DFT results

DFT-PBEsol predicts that Ti2FeAl3 in R-3m has a volume of 14.6 Å³ per atom.
DFT-r2SCAN gives InAl4As4Sb in I-4m2 a volume of 25.2 Å³ per atom.
PET-MAD-S 1.6 (machine-learned potential) gives Sr4Ir4AlGaSi2 in I4mm a volume of 23.6 Å³ per atom.
optB86b-vdW predicts that rhombohedral barium metatitanate has a volume of 12.9 Å³ per atom. Experiment gives BaTiO3 (R3m) a volume of 12.83 Å³/atom (diffraction).
SevenNet-l3i5 (machine-learned potential) gives Rb2InLaS4 in P2/m a volume of 28.8 Å³ per atom.
rVV10 gives RhPt2Mg3 in P4/mmm a volume of 15.9 Å³ per atom.
DFT-HSE06 predicts that Y2CuPt in Fm-3m has a volume of 21.1 Å³ per atom.
DFT-r2SCAN gives BaPdGe3 in I4mm (at 2 GPa) a volume of 21.3 Å³ per atom.
DFT-r2SCAN predicts that Hf2Zr3Ga in P4/mmm has a volume of 21.7 Å³ per atom.
optB88-vdW gives Rb2PoI6 in I4/m a volume of 44.1 Å³ per atom.
DFT-r2SCAN predicts that Sr3InO in Pm-3m has a volume of 28.2 Å³ per atom.
DFT-PBEsol predicts that CsBe4P3 in P4/mmm (-1% uniaxial strain along [100]) has a volume of 16.4 Å³ per atom.
rVV10 predicts that GeInSbSe in P3m1 has a volume of 30.5 Å³ per atom.
DFT-r2SCAN predicts that LiBa2AgBi2 in P-6m2 has a volume of 33.4 Å³ per atom.
DFT-PBEsol gives CsKPdGe2 in P-6m2 (-1% biaxial strain in the (10-10) plane) a volume of 40.6 Å³ per atom.
rVV10 predicts that LaYIrPd in F-43m has a volume of 23.0 Å³ per atom.
DFT (LDA) predicts that hafnium zirconate in P-4m2 (at 2.5 GPa) has a volume of 10.6 Å³ per atom.
rVV10 predicts that Sb3ScSe2S2Te2 in Cm has a volume of 28.1 Å³ per atom.
HSEsol predicts that LaIr3Zn2 in P6/mmm has a volume of 17.0 Å³ per atom.
TM predicts that MnAu5 in P-62m has a volume of 16.7 Å³ per atom.
DFT-r2SCAN predicts that Ge2N2O in Cmc21 (+1.6% biaxial strain in the (001) plane) has a volume of 14.2 Å³ per atom. Experimentally, unstrained Ge2N2O (Cmc21) has a volume of 13.68 Å³/atom (diffraction).
r2SCAN+D3(BJ) predicts that HfSn2S6 in R-3 has a volume of 23.1 Å³ per atom.
DFT-r2SCAN predicts that Ni4MnCu3 in Fmm2 has a volume of 11.2 Å³ per atom.
DFT-HSE06 gives TaNbMo2 in C2/m a volume of 16.5 Å³ per atom.
r2SCAN+SOC predicts that Zr5MoN6 in P-6m2 has a volume of 11.7 Å³ per atom.
r2SCAN+D3(BJ) predicts that RbICl2 in P63/mmc has a volume of 45.6 Å³ per atom.
DFT-PBEsol gives BaNiZnAs2 in I-4m2 a volume of 20.3 Å³ per atom.
r2SCAN-L gives GeSi3 in P-6m2 (-1% biaxial strain in the (0001) plane) a volume of 20.3 Å³ per atom.
DFT (LDA) predicts that B2 rubidium iodide has a volume of 38.3 Å³ per atom. Measurements on RbI (Fm-3m) find a volume of 49.21 Å³/atom (diffraction).
r2SCAN+rVV10 predicts that Pd2GaAl2 in C2/m has a volume of 15.8 Å³ per atom.
PET-OMAD-S (machine-learned potential) gives dilithium peroxide in P-62m (+2% uniaxial strain along [1-100]) a volume of 8.2 Å³ per atom. When unstrained LiO (P63/mmc) is measured, the volume is 8.47 Å³/atom (diffraction).
DFT-r2SCAN predicts that h-magnesium monoxide has a volume of 10.9 Å³ per atom. When MgO (Fm-3m) is measured, the volume is 9.35 Å³/atom (300 K, diffraction).